Computed values

* InSbTe$_{3}$ in R3m, freestanding sheet, thickness 1 layer: PBE+D3(BJ) computed smallest direct gap 1.042 eV
* ordered Mg$_{0.5}$Zn$_{0.5}$O(11$\bar{2}$0) surface in P3m1, 6.6-Å-thick slab: PBE0@PBE computed smallest direct gap 4.684 eV [experimental value: Mg0.5Zn0.5O (alloy, P63mc): band gap = 4.5 eV (film)]
* alpha-PbO, freestanding sheet, 3 layers thick: HSE06@PBE computed smallest direct gap 3.019 eV [experimental value: bulk PbO (P4/nmm): smallest direct gap = 2.84 eV (300 K, optical absorption)]
* CsSrBr$_{3}$ in Pnma: revPBE+D3(BJ) computed smallest direct gap 4.987 eV
* Al$_{3}$As$_{2}$Sb(100) surface in Imm2, 8.3-Å-thick slab: HSE06@PBE computed smallest direct gap 1.923 eV
* SnO in Pmn21: LDA computed smallest direct gap 1.879 eV [experimental value: SnO (P4/nmm): smallest direct gap = 2.5 eV]
* alpha-quartz SiO2 in P3221, (0001) surface, 5.5 Å film: GGA-PBE computed smallest direct gap 3.642 eV [experimental value: bulk SiO2 (P42/mnm): optical gap = 8.75 eV (single crystal, 290 K, optical absorption threshold)]
* Ge$_{2}$N$_{2}$O(010) surface in Cmc2$_{1}$, 8.8-Å-thick slab: HSE06@PBE computed smallest direct gap 2.789 eV
* InTe in P$\bar{6}$m2, freestanding sheet, 3 layers thick: PBE+D3 computed smallest direct gap 0.818 eV [experimental value: InTe (P63/mmc): band gap = 1.8 eV (film, 2 layers, scanning tunnelling spectroscopy)]
* HfSiO4 in F-43m, (110) surface, 5.8 Å film: HSE06@PBE computed smallest direct gap 6.324 eV
* ordered Hf$_{0.5}$Zr$_{0.5}$NI in R3m, freestanding sheet, 3 layers thick: HSEsol computed smallest direct gap 2.715 eV
* ordered Hf$_{0.5}$Ti$_{0.5}$O$_{2}$(010) surface in P2$_{1}$/m, 3.6-Å-thick slab: HSEsol computed smallest direct gap 5.550 eV